First-principles data

Q: What does AM05+U give for Mg2RuFeO6 in R3 (remark: doubtful: the moment doesn't fit the electron count, so bands are partly filled on this k-mesh)?
A: The largest atomic spin magnetic moment is 4.138 Bohr magnetons.

Task: estimate the DFT (PBEsol) result for the barium hafnium zirconium oxide Ba₂HfZr₂O₈ in No. 12.
Answer: Debye temperature from elastic constants 346.3 K

Task: estimate the DFT (PBEsol) result for Ni substituting for Nb in L12 NbRu3 in Pm-3m (1 in 8).
Answer: density of states N(E) averaged over approximately E_F ± 0.4 eV 1.095 states/eV per atom

Q: What does r2SCAN meta-GGA give for Pb₁₀Mg₂Te₃Se₆S₃ in No. 139?
A: The enthalpy of formation is -0.7 eV per atom.

Task: estimate the DFT (PBEsol) result for the silver bismuth oxide Ag₂BiO₃ in No. 34.
Answer: a-axis lattice constant 6.041 Å, cell parameter along the b axis 6.246 Å and c-axis lattice parameter 9.541 Å
When Ag2BiO3 (Pnn2) is measured, a = 5.983, b = 6.324, c = 9.576 Å (diffraction, on the paper's own axes).

Q: What does r2SCAN meta-GGA give for a CaMg₂PBi(112̄0) slab in No. 156 (6.7 Å film)?
A: The E_vac − E_VBM is 4.5 eV.

Q: What does DFT-LDA give for a Be-for-Si substitution in eulytine (bismuth orthosilicate) (1 in 6) (remark: doubtful: it includes the strain energy of another functional's geometry)?
A: The ΔE_sub is 5.4 eV.

Task: estimate the HISS result for the lanthanum copper oxide La₄Cu₂O in No. 139.
Answer: computed bandgap energy 0.0 eV

Q: What does r2SCAN meta-GGA give for In substituting for B in CuBS2 in I-42d (1 in 8)?
A: The computed max. energy gap near E_F is 2.060 eV and the computed energy separation between the highest filled and lowest empty states is 2.060 eV.
When CuBS2 (I-42d) is measured, the optical gap is 3.61 eV (at an unstated temperature, by diffuse reflectance, on a powder).

Q: What does r2SCAN meta-GGA give for a Ga-for-Sn substitution (next to 3 Ag and 6 Lu) in intermetallic LuAgSn in No. 157 (1 in 9)?
A: The density of states N(E) averaged over approximately E_F ± 0.4 eV is 0.226 states/eV per atom.

Q: What does r2SCAN meta-GGA give for V substituting for Ta in Y2TaNbO8 in Cm (1 in 4) (remark: doubtful: the cell isn't fully relaxed)?
A: The computed max. energy gap near E_F is 3.094 eV and the computed energy separation between the highest filled and lowest empty states is 3.094 eV.

Task: estimate the vdW-DF-cx result for a slab model of the (0001) surface of intermetallic Nb₄W₃ (about 13 Å thick ({111} on the underlying cubic axes), with V for the outermost W).
Answer: computed bandgap energy 0.0 eV